Simulation summary

At the PBE+D3(BJ) level, ordered TiCl1.5I1.5 in No. 38 shows a net magnetic moment μ of 0.04 μB per atom.
According to LDA, K2SiF6 in Fm-3m (+1% biaxial strain in the (111) plane, other dimensions held) has an average nearest-neighbor distance of 1.936 Å, a distance from potassium to the closest atom in its first coordination shell of 2.775 Å and a longest K–neighbour distance in the first coordination sphere of 2.792 Å.
At the SevenNet-l3i5 (machine-learned potential) level, MgCdTe2 in P-4m2 (+2.4% uniaxial strain along [001], other dimensions held) shows an E_strain of 2.636 meV atom⁻¹ and a uniaxial stress σ (positive in tension) of 0.977 GPa.
At the PBEsol level, a 2D form of tin zinc oxide (Sn3ZnO4) (in-plane εxx = εyy = +1.5%) (remark: doubtful) shows an electron affinity χ of 2.79 eV.
According to PET-OMat-S+D3(BJ) (machine-learned potential), lithium hydroxide (LiOH) in No. 129 (+1% biaxial strain parallel to (001)) has a V/N of 8.5 Å³/atom. In experiments on unstrained LiOH (P4/nmm), the volume is 9.08 Å³/atom (diffraction).
According to SevenNet-l3i5 (machine-learned potential), MoNbCN in No. 156 has a lowest zone-center optical phonon frequency (negative if imaginary) of 47.14 1/cm.
According to rev-vdW-DF2, PbSiC2 in Pmm2 (at 2 GPa) has a DOS within ~0.2 eV of EF of 0.311 states/eV per atom and an average Fermi velocity of 8.063 10⁵ m/s.
According to BLYP, ordered WTaSe1.5Te2.5 in No. 156 (remark: doubtful) has a DOS within ~0.4 eV of EF of 0.423 states/eV per atom.
According to PBE, In2PSb in P-4m2 has a formation energy of 0.14 eV atom⁻¹.
At the PBE level, titanium niobium nitride (TiNb2N3) in No. 12 (Immm site ordering) shows a DOS within ~0.4 eV of EF of 0.448 states/eV per atom and a ΔE vs. C2/m order of 0.768 meV atom⁻¹.
At the PBE level, rubidium silver bromide (RbAgBr2) in No. 164 shows a conduction-band effective mass of 0.31 m_e.
According to r2SCANh, ordered PbHf0.5Ti0.5O3 in No. 99 (+1.5% biaxial strain parallel to (100)) has a computed energy gap of 3.43 eV.